DFT results

DFT (PBEsol) run on CuMgP (10-10) (P6_3mc), 6.8 Å thick layer finished: ionization potential (IP) = 4.44 eV
r2SCAN meta-GGA run on Zn5CdO6 (Pm), substitutional Mn impurity at the Zn site (site 4 of 5), 1 out of 10 finished: lattice parameter a = 5.672 angstrom, lattice parameter b = 3.275 angstrom, c-axis lattice parameter = 8.115 angstrom, average distance from the dopant site to its 4 nearest neighbors = 2.017 angstrom, volume change per atom = 0.867 %
AM05 run on β-Sr2SiO4 (P21/c), S substituting for O (site 3 of 4), 1 in 16 finished: calculated largest eigenvalue gap in the neighborhood of the Fermi level = 4.295 eV, calculated energy gap between occupied and unoccupied states = 4.295 eV
PBEsol+DMFT run on IrTiGe (11-20) (P-6m2), 4.2 Å thick layer finished: maximum PM-phase persistent d-shell moment = 0.166 μ_B, instantaneous d-shell moment (maximum over sites) = 1.591 μ_B, quasiparticle mass enhancement 1/Z = 1.115
r2SCAN meta-GGA run on CoLa2Ba2Te2O12 (R-3) finished: compression modulus = 108 GPa
HSE06 hybrid DFT run on Al3PdCa2 (P6_3/mmc) finished: DOS near EF (about ±0.4 eV) = 0.318 states/eV per atom
HSE06 hybrid DFT run on ordered Mg0.125Zn0.875O (R3m), neutral O monovacancy (site 4 of 8), periodic cell with 48 atoms finished: average outward relaxation of the first-neighbor shell around the defect = -0.163 angstrom, largest host-atom relaxation distance = 0.231 angstrom
vdW-DF3-opt1 run on ZnHgCd2Te4 (P1) finished: volume = 33.1 Å3/atom
AM05 run on NiCeSb2 (P4/nmm), neutral Ce monovacancy, periodic cell with 32 atoms finished: DOS near EF (about ±0.4 eV) = 2.408 states/eV per atom
PBEsol+DMFT run on NaCl-type MnN (remark: not the ground state) finished: maximum PM-phase persistent d-shell moment = 3.732 μ_B, instantaneous d-shell moment (maximum over sites) = 3.905 μ_B
r²SCAN+rVV10 run on WMo2VTe8 (P3m1) finished: lattice parameter a = 3.556 angstrom, c-axis lattice parameter = 28.27 angstrom
DFT (PBEsol) run on TaRu5 (P-62m), (10-10) surface, 12.3 Å film finished: workfunction = 4.60 eV
HSE06 hybrid DFT run on Co2Mg2Si (P4/mbm) finished: calculated bandgap energy = 0.00 eV
HISS run on Al4Cu3Mn (110) (P4/mmm), 8.2 Å thick layer finished: net magnetic moment μ = 0.45 Bohr magnetons per atom
DFT (PBEsol) run on Fe4Mn (001) (I4/mmm), 21.0 Å thick layer finished: specific surface energy = 3.09 J m-2
DFT (PBEsol) run on GaV2C (10-10) (P6_3/mmc), 5.0 Å thick layer finished: workfunction = 4.45 eV
r²SCAN+rVV10 run on NiPdF6 (10-10) (R-3), 7.1 Å thick layer finished: workfunction = 7.73 eV
HISS run on CoBaTe2O8 (100) (C2/m), 4.2 Å thick layer (remark: doubtful) finished: E_vac − E_CBM = 4.76 eV
r2SCAN meta-GGA run on TaFe2Al (P4/mmm), Zn substituting for Al, 1 in 8 finished: lattice parameter a = 4.113 angstrom, c-axis lattice parameter = 2.994 angstrom, average distance from the dopant site to its 8 nearest neighbors = 2.564 angstrom, volume change per atom = -0.158 %
DFT (PBEsol) run on Fe2WV, (110) slab, around 8 angstroms thick, outermost iron swapped out for ruthenium finished: workfunction = 4.89 eV
r2SCAN meta-GGA run on Fe3Cr5 (Cmmm) finished: DOS near EF (about ±0.2 eV) = 0.635 states/eV per atom, spin polarisation of the electronic states near the Fermi level = 16.46 %, highest spin moment of any atom = 2.695 μ_B
optPBE-vdW run on Sn2Zn2Y (001) (Cmcm), 8.6 Å thick layer finished: workfunction = 4.13 eV
DFT (PBEsol) run on ZnMg2S2Se (Cmc2_1) finished: transverse elastic wave velocity in the polycrystal = 2.527 km s⁻¹, Debye temperature from elastic constants = 299.5 K
MACE-MPA-0 (machine-learned potential) run on Co6Mn5Ge (Immm), neutral antisite Ge on the Mn sublattice (site 2 of 3), 24 atoms per supercell, pure elements as reference finished: formation energy E_f = -0.34 eV
DFT (PBEsol) run on Ga5P3As2 (Imm2), neutral Ga vacancy (next to 3 As and 1 P), 50-atom cell (remark: doubtful) finished: cell spin magnetic moment = 0.500 μ_B, highest spin moment of any atom = 0.114 μ_B
PET-OMAD-S (machine-learned potential) run on Sr4LiB3N6 (Im-3m) finished: volume = 14.4 Å3/atom [measured: volume = 14.80 Å³/atom (diffraction)]
DFT (PBEsol) run on Ta4Mo5 (I4/mmm), (110) surface, 13.6 Å film finished: DOS near EF (about ±0.2 eV) = 0.766 states/eV per atom
SCAN+rVV10 run on Sn4S6SeTe (R3m) finished: calculated largest eigenvalue gap in the neighborhood of the Fermi level = 0.493 eV, calculated energy gap between occupied and unoccupied states = 0.493 eV
r2SCAN meta-GGA run on Ba4Al5 (P63/mmc), La substituting for Ba (10-fold site), 1 in 16 finished: substitutional energy = 0.13 eV
r²SCAN+rVV10 run on FeHf4Si (101) (P4/mcc), 6.1 Å thick layer finished: specific surface energy = 2.33 J m-2
DFT (PBEsol) run on ZrHfS2Se2, substitutional As impurity at the S site (next to 2 Hf and 1 Zr) in a sheet, 1 out of 12 (remark: doubtful) finished: substitutional energy = 2.50 eV
HSE06 hybrid DFT run on Cd7Se6Te (I-4m2), As substituting for Se (site 2 of 3), 1 in 12 (remark: doubtful: a missing or small moment may come from starting with too little spin, or none) finished: cell spin magnetic moment = 0.000 μ_B, highest spin moment of any atom = 0.000 μ_B